Simulation summary

Q: What does r2SCAN meta-GGA give for cubic silicon nitride ((001) biaxial strain, ε = +1.5%)?
A: The E_strain is 6.937 meV per atom and the mean biaxial stress (tension positive) is 8.761 GPa.

Experimentally, Zn0.75Mg0.25S (alloy, P63mc) has a band gap of 3.95 eV (film, 300 K, optical transmission).
Q: What does HSEsol give for MgZn3S4 (P3m1)?
A: The calculated bandgap energy is 3.5 eV.

Q: What does PBE+D3 give for GePb5C5Sn (Cm)?
A: The mean atomic volume is 21 Å^3/atom.

Task: estimate the DFT (PBEsol) result for NaNiS2 (C2/c) (remark: without LO-TO splitting).
Answer: highest phonon wavenumber at q = 0 (without LO–TO splitting) 353 cm^-1